Computed values

trigonal magnesium telluride (space group P-3m1) by HSE06+D3(BJ) -> average volume per atom 30.6 Å3/atom [experiment: MgTe (P63mc): volume = 33.00 Å³/atom (diffraction)]
HfMnRhGe (space group F-43m) by BEEF-vdW -> K0 186 GPa
orthorhombic PdCuAsSeS (space group Cmc2_1) by BEEF-vdW -> density of states within about 0.2 eV of the Fermi energy 0.439 states/eV per atom
rhombohedral TiIn2AlO6 (space group R3), under biaxial strain of -1% in the (0001) plane by r²SCAN -> average volume per atom 10.8 Å3/atom
tetragonal Sc5Ag4Zn (space group P4/mmm), -4.5% [110] uniaxial strain by GGA-PBEsol -> average volume per atom 18.8 Å3/atom
tetragonal Fe4IrCoSi2 (space group P-4m2) by GGA-PBEsol -> net magnetization 1.19 μB per atom
AlP (space group P63/mmc) by SG4 -> average volume per atom 19.2 Å3/atom
rhombohedral In3Al2Sb5 (space group R3m) by LDA (VWN) -> computed bandgap 0.00 eV
tetragonal Pt5Au (space group P4/mmm) by HSE06 -> K0 244 GPa
rock-salt tin monophosphide (space group Fm-3m) by r²SCAN -> average volume per atom 21.4 Å3/atom
triclinic C23H11F5Te2S2 (space group P-1) by rVV10 -> Hill shear modulus 4.55 GPa, VRH-averaged elastic modulus E 12.18 GPa, VRH Poisson's ratio 0.339
rhombohedral Pb7SSe5Te (space group R3m) by r²SCAN -> a 4.384 Å, length of lattice vector c 75.13 Å, ρ_calc 7.986 g/cm3, mean distance to the closest neighbouring atom 3.083 Å, min. Se–1NN distance 3.085 Å, distance from Se to its farthest first-shell neighbor 3.096 Å
monoclinic HfZrO6 (space group Pm) by AK13 -> 50th-percentile optical transition energy 9.376 eV
monoclinic FePdNi4 (space group C2/m) by PBEsol+SOC -> net magnetization 0.93 μB per atom
monoclinic Ti2Nb4Mo8AlAg (space group C2/m), +1.6% [100] uniaxial strain by vdW-DF -> density of states within about 0.4 eV of the Fermi energy 1.005 states/eV per atom
SrMg2P2O8 (space group R3m) by r2SCAN-L -> average volume per atom 11.1 Å3/atom
Sr2Y4Au4ZnAgIn6 (space group Imm2), on the lattice of Ca2Y4Au4ZnAgIn6 by HISS -> density of states within about 0.4 eV of the Fermi energy 0.268 states/eV per atom
Au2AlGaO4 (space group R-3m), on the lattice of Ag2AlGaO4 by GAM -> K0 140 GPa
tetragonal CoPtAg2Al4 (space group P4mm) by r²SCAN -> net magnetization 0.11 μB per atom
tetragonal CuHg2GaTe4 (space group I-4) by TASK -> harmonic mean of the directional hole effective masses 0.088 m_0
In3GaSb4 (space group I212121) by r²SCAN -> ρ_calc 5.579 g/cm3, mean distance to the closest neighbouring atom 2.756 Å, a 6.448 Å, unit-cell parameter b 6.460 Å, length of lattice vector c 25.76 Å
orthorhombic Ti2ZnGa3 (space group Cmmm), -1.5% [100] uniaxial strain by HISS -> density of states within about 0.2 eV of the Fermi energy 0.270 states/eV per atom
tetragonal Eu2STe (space group P4/mmm), +1% [100] uniaxial strain by r²SCAN -> ⟨vF⟩ 0.431 10⁵ m/s, DOS spin polarization near EF 99.15 %, maximum local spin moment 6.553 Bohr magnetons, E(ε) − E(0) 0.528 meV per atom, σ (uniaxial, tension positive) 0.667 GPa
monoclinic Ti2WAl2 (space group C2/m), under biaxial strain of +2.4% in the (001) plane by GGA-PBEsol -> average volume per atom 16.2 Å3/atom
Cu2InSn (space group Pmmn), started as P21/m by r2SCAN+SOC -> density of states within about 0.2 eV of the Fermi energy 0.328 states/eV per atom, E − E(Pmmn) 0.00 meV per atom
tetragonal CsZn4Bi2As (space group P4/mmm) by GGA-PBEsol -> average volume per atom 26.5 Å3/atom
tetragonal Mg4BiSe2Cl (space group I4/mmm) by PBEsol+D3 -> harmonic mean of the directional hole effective masses 0.404 m_0
IrRhZnAl (space group P42/mmc) by mTASK (remark: doubtful) -> density of states within about 0.4 eV of the Fermi energy 0.271 states/eV per atom
trigonal bismuth trisulfide (space group P31c), under biaxial strain of +1.6% in the (0001) plane by r²SCAN (remark: doubtful) -> harmonic mean of the directional hole effective masses 1.295 m_0
PCl2 (space group P-1) by PBE0 -> computed bandgap 4.10 eV
trigonal TiPt4S4Se6 (space group P3m1), [1-100], [0001] shear strain component = +4.5% by rev-vdW-DF2 -> density of states within about 0.4 eV of the Fermi energy 0.311 states/eV per atom, E(ε) − E(0) 3.007 meV per atom, τ 0.976 GPa
černýite (CCdTS), +1% [100] uniaxial strain by r²SCAN -> average volume per atom 21.2 Å3/atom